Crystal & Space group & System & Functional & Remark & Result & measured \\
\hline
B2 FeTi & - & at the lattice parameters of TiRu & PBEsol & doubtful & average DOS within approximately ±0.2 eV of the Fermi level 0.344 states/eV per atom & - \\
Sb₃AlP₄ & No. 115 & - & r²SCAN & - & average DOS within approximately ±0.2 eV of the Fermi level 0.318 states/eV per atom & - \\
Cr₃Si (trichromium silicide) & No. 223 & - & PBEsol & - & average DOS within approximately ±0.2 eV of the Fermi level 0.685 states/eV per atom; G_VRH 167.8 GPa; Young's modulus E in the Hill approximation 416.6 GPa; stiffness matrix element C11 522.4 GPa; stiffness matrix element C12 142.0 GPa; stiffness matrix element C44 154.3 GPa & shear modulus = 137 GPa, Young's modulus = 342 GPa (single crystal, Voigt-Reuss mean of ultrasonic elastic constants), C11 = 415.5 GPa (single crystal, ultrasonic wave speeds), C12 = 98.7 GPa, C44 = 129 GPa \\
AgPt & No. 166 & at the lattice parameters of PtCu & revPBE & - & average DOS within approximately ±0.2 eV of the Fermi level 0.368 states/eV per atom; mean Fermi velocity ⟨v_F⟩ 8.573 10⁵ m/s & - \\
Cu₂TaTi & No. 187 & - & LDA (VWN) & - & average DOS within approximately ±0.2 eV of the Fermi level 1.023 states/eV per atom; mean Fermi velocity ⟨v_F⟩ 2.663 10⁵ m/s & - \\
Mo₃Ta₂ & No. 166 & - & LDA (VWN) & - & average DOS within approximately ±0.2 eV of the Fermi level 0.494 states/eV per atom & - \\
fcc copper & - & - & PBEsol & - & average DOS within approximately ±0.2 eV of the Fermi level 0.298 states/eV per atom; mean Fermi velocity ⟨v_F⟩ 10.87 10⁵ m/s; polarization-averaged intraband plasma energy 9.089 eV; product of resistivity and electron mean free path, averaged over directions 6.509 10⁻¹⁶ Ω m² & plasma energy = 9 eV (approximate, Drude plasma energy) \\
fcc Ca & Fm-3m & - & LDA & - & average DOS within approximately ±0.2 eV of the Fermi level 1.204 states/eV per atom; mean Fermi velocity ⟨v_F⟩ 3.362 10⁵ m/s; polarization-averaged intraband plasma energy 3.581 eV; product of resistivity and electron mean free path, averaged over directions 12.19 10⁻¹⁶ Ω m² & - \\
Zr₃Si & No. 221 & - & LDA (VWN) & - & average DOS within approximately ±0.2 eV of the Fermi level 1.045 states/eV per atom; mean Fermi velocity ⟨v_F⟩ 3.562 10⁵ m/s & - \\
FeSi-type AlPd & - & - & PBE & - & average DOS within approximately ±0.2 eV of the Fermi level 0.253 states/eV per atom & - \\
TiNb₂C₃ & No. 71 & - & PBEsol & - & average DOS within approximately ±0.2 eV of the Fermi level 0.328 states/eV per atom; G_VRH 215.1 GPa; Young's modulus E in the Hill approximation 522.1 GPa; Poisson's ratio from the Hill-averaged bulk and shear moduli 0.213; polycrystalline longitudinal elastic wave velocity v_l 9.182 km/s; polycrystalline shear wave velocity 5.542 km/s & - \\
Al₂RhMo & No. 123 & - & PBE & - & average DOS within approximately ±0.2 eV of the Fermi level 0.567 states/eV per atom; mean Fermi velocity ⟨v_F⟩ 5.727 10⁵ m/s & - \\